Simulation summary

GeSe, 2D form, +3% uniaxial strain along the shortest lattice vector, other dimensions fixed / revTPSS (remark: doubtful) / hole mass (harmonic mean over directions): 0.153 m_e
Ta2AuLiO6 (space group R3) / SevenNet-0+D3(BJ) (machine-learned potential) / lowest optical phonon at the zone centre (negative if imaginary): 37.56 cm⁻¹
NiPtSi2 (space group Pmn2_1) / DFT-LDA / density of states within about 0.2 eV of the Fermi level: 0.266 states/eV per atom
WSeS (space group Cm), +1% biaxial strain parallel to (001) / PBE+D3(BJ) / volume: 19.0 Å³ per atom
ZrHfO4 (space group Pc), uniaxial strain ∥ [010]: +2% / AM05 / energy relative to the unstrained cell: 4.317 meV/atom / uniaxial stress, positive in tension: 6.517 GPa
FeMn2Te3 (space group R-3c), -3% biaxial strain parallel to (0001) / GGA-PBEsol / volume: 18.1 Å³ per atom
MgAlInO4 (space group R3m), [11-20]–[0001] shear strain: +3% / DFT-LDA (remark: doubtful) / hole mass (harmonic mean over directions): 2.181 m_e
Hf6O (space group P-31c), +2% biaxial strain parallel to (0001) / GGA-PBEsol / volume: 19.4 Å³ per atom
CdSnO3 (space group C2/m), -2.4% biaxial strain in the (001) plane / GGA-PBEsol / longest distance from O to its first shell of neighbours: 2.224 Å / strain normal to the (001) plane: 3.506 %
AgBiF4 (space group R-3m), on the lattice of NaBiF4 / DFT-LDA / theoretical smallest direct gap: 2.139 eV
stannite-type SnMnCu2S4, -0.75% biaxial strain parallel to (100) / WC / net moment: 0.61 μB per atom [expt.: unstrained SnMnCu2S4 (I-42m): saturation moment per atom = 0.5875 μB (in a saturating field, 1.4 K, vibrating-sample magnetometry)]
Mg3HgS4 (space group Cm) / GGA-PBE (remark: doubtful) / hole mass (harmonic mean over directions): 0.737 m_e